First-principles data

formula & symmetry & system & theory & remark & result & measured \\
\hline
SrBeTiPb$_2$ & P4/nmm & - & PBEsol & - & spin polarisation near the Fermi level -11.33 % & - \\
Zr$_2$OsCu & P4/mmm & ε_[110] = -1.6%, uniaxial & SevenNet-l3i5 (machine-learned potential) & doubtful: it relaxed to a cell whose proportions differ from the given one's by over 8% & energy relative to the unstrained cell 1.687 meV/atom; uniaxial stress, positive in tension -1.899 GPa & - \\
calcite-type scandium borate & - & - & LDA & - & volume 9.7 Å³/atom & volume 9.93 Å³/atom (diffraction) \\
In$_4$Ga$_4$S$_3$Se$_5$ & P3m1 & sheared by +6.75% between the [1-100] and [0001] axes & PBE+D3(BJ) & doubtful: the cell's symmetry or starting geometry may have kept it from a lower structure & theoretical smallest direct gap 0.587 eV & - \\
SnGeSi$_2$O$_8$ & C2 & - & PBE+D3(BJ) & - & volume 13.8 Å³/atom & - \\
Na2TaNbO6 & R-3 & - & PBEsol & doubtful & hole mass (harmonic mean over directions) 3.761 m_e & - \\
Ta$_2$NbMo$_2$C$_5$ & I4/mmm & - & PET-OMat-S (machine-learned potential) & - & lowest optical phonon at the zone centre (negative if imaginary) 76.16 cm⁻¹ & - \\
PZT 50/50 & Pmm2 & +0.5% (001) biaxial strain & r2SCAN & without LO-TO splitting & highest zone-center phonon 721 cm-1 & - \\
MgAuGa & P-62m & - & PBEsol & - & formation energy -0.25 eV/atom & - \\
rock-salt cesium bromide & Fm-3m & -4.5% biaxial strain parallel to (001), zero out-of-plane strain & PBE+D4 & - & energy relative to the unstrained cell 24.31 meV/atom; mean in-plane stress, positive in tension -2.026 GPa & - \\
W$_2$Mo$_2$Te$_5$SSe$_2$ & Cm & -1.2% (100) biaxial strain & rVV10 & doubtful & electron effective mass 0.52 m_e & - \\
Ba2SrHfTi2O9 & Cmmm & - & PBE+rVV10L & doubtful: it includes the strain energy of another functional's geometry & formation energy -3.30 eV/atom & - \\
SnSi5 & P3m1 & - & LDA & - & volume 21.8 Å³/atom & - \\
Hf2ZrSiO8 & I-4m2 & +1.5% biaxial strain in the (001) plane & PBEsol & doubtful & hole mass (harmonic mean over directions) 4.225 m_e & - \\
SrVP$_2$ & Cmce & - & r2SCAN & - & formation energy -0.84 eV/atom & - \\
MgAl$_2$ZrO$_6$ & P4/mmm & - & PBEsol & without LO-TO splitting & highest zone-center phonon 876 cm-1 & - \\
Hf$_6$TaNbC$_8$ & C2/m & -1.5% (001) biaxial strain & rev-vdW-DF2 & - & density of states within about 0.4 eV of the Fermi level 0.219 states/eV per atom & - \\
Ti$_2$Ag & I4/mmm & - & PET-OMat-S (machine-learned potential) & - & volume 17.3 Å³/atom & - \\
HfZrSnS$_6$ & P3m1 & - & PBE+D3(BJ) & - & formation energy -1.30 eV/atom & - \\
cubic barium titanate & Pm-3m & +1.5% biaxial strain parallel to (001), zero out-of-plane strain & optB86b-vdW & doubtful & hole mass (harmonic mean over directions) 1.152 m_e & - \\
In2GaAlSe6 & P-6m2 & - & PBEsol & - & bulk modulus 65 GPa & - \\
LiYPCl & R3m & +1.5% biaxial strain in the (0001) plane & PBE+D3(BJ) & - & lattice constant a 4.004 Å; lattice constant c 18.71 Å; density 3.112 g/cm³; mean distance to the nearest neighbour 2.663 Å; shortest distance from Li to its first shell of neighbours 2.541 Å; longest distance from Li to its first shell of neighbours 2.541 Å & - \\
SnCdSe$_2$ & - & sheet, +3% uniaxial strain along the shortest lattice vector, other dimensions fixed & HSE06@PBE & - & theoretical band gap 1.80 eV & - \\
FePtNi$_2$ & Pmm2 & - & RPBE & - & magnetic moment 1.21 μB/atom & - \\